[r²SCAN+rVV10] Ca(OH)2 (P-3m1): net magnetization = 0.00 Bohr magnetons per atom
[optB86b-vdW] Ge2Se3 (R-3m): net magnetization = 0.00 Bohr magnetons per atom
[PBEsol] LiPt7 (Fm-3m), compare: mixture: PBEsol equilibrium volume = 14.55 Å³/atom, PBEsol formation energy = -0.245 eV/atom [experiment: volume = 14.41 Å³/atom (diffraction)]
[r²SCAN+rVV10] SbTeSe (C2/m), (20-1) surface: IP = 4.61 eV